Task: estimate the SevenNet-0 (machine-learned potential) result for indium aluminum oxide (InAlO3) [R3c] (+0.75% equibiaxial strain in (0001)).
Answer: lowest optical phonon at the zone centre (negative if imaginary) 135.9 cm⁻¹

Q: What does DFT (LDA) give for SnPBr [P3m1] (remark: doubtful: the gap is so narrow that the bands may be inverted)?
A: The hole mass (harmonic mean over directions) is 0.397 m_e.

Q: What does SevenNet-0 (machine-learned potential) give for K6O2BrI [P4/mmm]?
A: The elastic constant C44 is 11.34 GPa.

Q: What does DFT-PBE give for cobalt nickel silicide (Co3NiSi8) [I4/mmm] (-2% equibiaxial strain in (001))?
A: The strain normal to the (001) plane is 2.641 %.

Q: What does DFT-PBEsol give for LaTlAsCl [R3m]?
A: The calculated band gap is 1.77 eV.

Task: estimate the PBE+U result for bismuth iron vanadium oxide (BiFeVO5) [P-1].
Answer: magnetic moment 0.50 μB per atom

Task: estimate the CHGNet 0.3.0 (machine-learned potential) result for silver selenide (Ag2Se) [Pn-3m].
Answer: volume 31.6 Å³ per atom
When Ag2Se (P212121) is measured, the volume is 19.80 Å³/atom (diffraction).

Task: estimate the rev-vdW-DF2 result for Ge4SSe2Te [Pm].
Answer: calculated band gap 0.66 eV

Task: estimate the MACE-MPA-0 (machine-learned potential) result for chromium molybdenum nitride (CrMoN2) [Pmm2].
Answer: lowest optical phonon at the zone centre (negative if imaginary) 169.9 cm⁻¹

Task: estimate the DFT-PBEsol result for scandium indium aluminum nitride (ScInAl2N4) [P3m1] (P = 3 GPa).
Answer: static dielectric constant 11.1

Q: What does PET-MAD-S 1.6 (machine-learned potential) give for scandium indium gallium nitride (ScInGaN3) [P3m1]?
A: The elastic constant C44 is 43.65 GPa, the Poisson's ratio (Hill average) is 0.325, the longitudinal speed of sound in a polycrystal is 6.427 km/s, the transverse speed of sound in a polycrystal is 3.275 km/s and the elastic Debye temperature is 455.4 K.

Task: estimate the DFT-PBEsol result for titanium tungsten molybdenum silicide (Ti2WMoSi4) [Pmm2] (-3% equibiaxial strain in (001)).
Answer: longest distance from W to its first shell of neighbours 2.958 Å and strain normal to the (001) plane 4.498 %

Q: What does DFT-PBE give for In2AlSbAs2 [I-4m2] (-1% biaxial strain in the (001) plane)?
A: The calculated band gap is 0.00 eV.

Q: What does MACE-MPA-0 (machine-learned potential) give for Pb2ZrTiO6 [Pmm2] (+0.5% biaxial strain in the (001) plane)?
A: The volume is 14.7 Å³ per atom.

Task: estimate the rSCAN result for β-WSi2 (-2.4% equibiaxial strain in (0001)).
Answer: calculated smallest direct gap 0.724 eV

Q: What does WC give for the Ni-Ag-Sn compound Ni2AgSn [F-43m]?
A: The volume is 14.5 Å³ per atom.

Q: What does DFT-PBEsol give for La2FeAlO6 [P4/mmm]?
A: The density is 6.981 g/cm³, the mean distance to the nearest neighbour is 2.041 Å, the lattice constant a is 3.777 Å, the lattice constant c is 7.614 Å and the mean distance from the La site to its first shell of neighbours is 2.671 Å.

Q: What does DFT (LDA) give for copper aluminum telluride (CuAlTe2) [P3m1] (+0.5% equibiaxial strain in (0001)) (remark: without LO-TO splitting)?
A: The highest zone-center phonon is 346 cm⁻¹.

Q: What does HSE03 give for rutile CoF2 (+0.8% equibiaxial strain in (001))?
A: The calculated band gap is 4.52 eV.

Task: estimate the DFT-PBE result for lanthanum lead antimonide (La4PbSb2) [I-42d] (+0.8% equibiaxial strain in (001)).
Answer: strain normal to the (001) plane -0.490 %

Q: What does PET-OMat-S+D3(BJ) (machine-learned potential) give for a sheet of Ga2TeSe (+4.5% uniaxial strain along a shortest lattice vector, other dimensions held)?
A: The lowest optical phonon at the zone centre (negative if imaginary) is 45.60 cm⁻¹.

Task: estimate the SCAN result for Fe2BiSbO6 [Cm].
Answer: magnetic moment 1.00 μB per atom

Task: estimate the DFT-PBE result for Zr2TiNiSi4 [Pm] (-3% uniaxial strain along [010]).
Answer: density of states within about 0.2 eV of the Fermi level 0.536 states/eV per atom, energy relative to the unstrained cell 7.508 meV/atom and uniaxial stress, positive in tension -5.049 GPa

Task: estimate the HSE03 result for a 2D sheet of Ga2Te2ClI.
Answer: calculated smallest direct gap 2.579 eV

Task: estimate the DFT-PBE result for ordered AlP0.5As0.5 [R3m] (remark: without LO-TO splitting).
Answer: highest zone-center phonon 408 cm⁻¹

Q: What does DFT-PBEsol give for Li8HfO6 [R-3] (+0.8% biaxial strain in the (0001) plane)?
A: The energy relative to the unstrained cell is 0.633 meV/atom and the mean in-plane stress, positive in tension is 1.617 GPa.

Task: estimate the DFT-PBEsol result for strontium ruthenium oxide (SrRuO3) [Cmcm].
Answer: density of states within about 0.2 eV of the Fermi level 0.633 states/eV per atom

Task: estimate the DFT-PBEsol result for LuIn3 [Pm-3m].
Answer: volume 23.2 Å³ per atom
Experimentally, it has a volume of 23.59 Å³/atom (diffraction).

Task: estimate the PET-OMAD-S (machine-learned potential) result for tantalum tungsten molybdenum carbide (Ta2WMo2C5) [P3m1] (remark: without LO-TO splitting).
Answer: highest zone-center phonon 718 cm⁻¹

Task: estimate the DFT-PBE result for a sheet of HfTaSe4.
Answer: lattice constant a 3.617 Å, lattice constant b 6.291 Å, mean distance to the nearest neighbour 2.630 Å, height between the outermost atoms 3.256 Å, shortest distance from Ta to its first shell of neighbours 2.619 Å and longest distance from Ta to its first shell of neighbours 2.628 Å

Task: estimate the SevenNet-l3i5 (machine-learned potential) result for lanthanum zinc aluminum carbide (La6ZnAlC2) [P4/mmm].
Answer: elastic constant C11 101.3 GPa, elastic constant C12 41.38 GPa, elastic constant C13 42.19 GPa, elastic constant C33 96.41 GPa and elastic constant C44 -0.99 GPa

Q: What does PBE+D3(BJ) give for zirconium platinum sulfide (ZrPtS4) [P2/m] (uniaxial ε_[010] = +2%, ε⊥ = 0)?
A: The mean distance to the nearest neighbour is 2.455 Å, the shortest distance from S to its first shell of neighbours is 2.432 Å and the longest distance from S to its first shell of neighbours is 2.568 Å.